Simulation summary

A neutral S vacancy in a sheet of GaSF (48-atom cell) was studied in r2SCAN (remark: doubtful), where its electron affinity equals 4.33 eV.
Within PET-OMAD-S+D3(BJ) (machine-learned potential), a 2D sheet of AlInSe3 in R3m, #160 (1L) is found to have a cleavage energy of 0.59 J/m2.
Co on the Ru site (site 4 of 5) in IrRu4 in P-6m2, #187 (dopant: Co, 12.5%) was studied in r2SCAN-L, where its density of states within about 0.4 eV of the Fermi level equals 0.930 states/eV per atom, its spin polarisation near the Fermi level equals -1.95 %, its net spin moment of the cell equals 1.419 μB and its largest spin moment on one atom equals 1.426 μB.
Within r2SCAN+SOC, Zr4HfC4N in I4/mmm, #139 (remark: doubtful: it includes the strain energy of another functional's geometry) is found to have a formation energy of -1.28 eV/atom.
The (100) surface of SrPtCuAs2 in P4/nmm (4.3 Å film) was studied in PBEsol (remark: doubtful), where its density of states within about 0.2 eV of the Fermi level equals 0.389 states/eV per atom.
Te on the S site (site 3 of 4) in In5S7 in C2/m, #12 (1 in every 21 substituted) was studied in PET-OMat-S (machine-learned potential), where its substitution energy equals 0.61 eV.
Pd on the Au site in CuAuZr in P-6m2, #187 (dopant: Pd, 16.7%) was studied in LDA, where its density of states within about 0.4 eV of the Fermi level equals 0.667 states/eV per atom.
A neutral Mn vacancy (next to 8 Mn) in Mn11Si5 in Pm-3m (32-atom cell) was studied in BEEF-vdW, where its density of states within about 0.4 eV of the Fermi level equals 0.831 states/eV per atom, its spin polarisation near the Fermi level equals -3.04 %, its net spin moment of the cell equals 23.8 μB and its largest spin moment on one atom equals 2.094 μB.
Within HSE06, a neutral B vacancy defect in Sr4LiB3N6 in Im-3m, #229 (cell size N_atoms = 28) (remark: doubtful) is found to have a theoretical widest gap near the Fermi level of 1.436 eV.
Within HISS, a (11-20)-oriented Al2GaNi4Y surface in R-3m, #166 (8.0 Å thick film) is found to have a theoretical band gap of 0.00 eV.
Within r2SCAN, Si substituting for Al in FeCu2Al4 in I4/mmm (1 in 20) is found to have a density of states within about 0.4 eV of the Fermi level of 0.435 states/eV per atom.
a (100)-oriented Pb2CsCl5 surface in Immm, #71 (10.8 Å thick film) was studied in HSEsol, where its electron affinity equals 2.73 eV.
A neutral Li vacancy defect (site 2 of 2) in InLi2NaF6 in R3, #146 (cell size N_atoms = 40) was studied in AM05, where its net spin moment of the cell equals 1 μB and its largest spin moment on one atom equals 0.080 μB.
Within AM05, a (10-10)-oriented GaCu4Pt surface in P-3m1, #164 (14.4 Å thick film) is found to have a density of states within about 0.2 eV of the Fermi level of 0.307 states/eV per atom.
Within HSEsol, a neutral O vacancy defect (next to 1 Cu and 3 Ga) in AlGa4CuO8 in F-43m, #216 (cell size N_atoms = 28) is found to have a density of states within about 0.4 eV of the Fermi level of 0.000 states/eV per atom.
Within HSE12, Hg3BeS4 in P-43m, #215 is found to have an electron effective mass of 0.16 m_e.
Ag4Ta in I4/m, #87 was studied in r2SCAN-L, where its formation energy equals 0.42 eV/atom.
Mg8LaSb6 in R-3 was studied in WC (remark: doubtful: it includes the strain energy of another functional's geometry), where its formation energy equals -0.48 eV/atom.
Within N12, Ga5Ca3 in P21/m, #11 is found to have a density of states within about 0.4 eV of the Fermi level of 0.377 states/eV per atom.
Within r2SCAN+SOC, a (100)-oriented MgFr2F4 surface in I4/mmm, #139 (10.5 Å thick film) (remark: doubtful: it includes the strain energy of another functional's geometry) is found to have a surface energy of 0.37 J/m2.
a (100)-oriented ZnCdSSe surface in Pmn21, #31 (6.1 Å thick film) was studied in PET-OMat-S (machine-learned potential), where its surface energy equals 0.30 J/m2.
Within vdW-DF-cx, a (11-20)-oriented AlInNSb surface in P3m1, #156 (3.9 Å thick film) is found to have a surface energy of 0.40 J/m2.
a (100)-oriented Cu2SrSiS4 surface in I-42m, #121 (9.2 Å thick film) was studied in HSE06, where its theoretical band gap equals 2.52 eV. When bulk Cu2SrSiS4 (P3121) is measured, the band gap is 3.04 eV (powder, 295 K, diffuse reflectance).
Nb3TiC2P2 in P3m1, #156 was studied in MACE-MPA-0 (machine-learned potential), where its formation energy equals -0.87 eV/atom.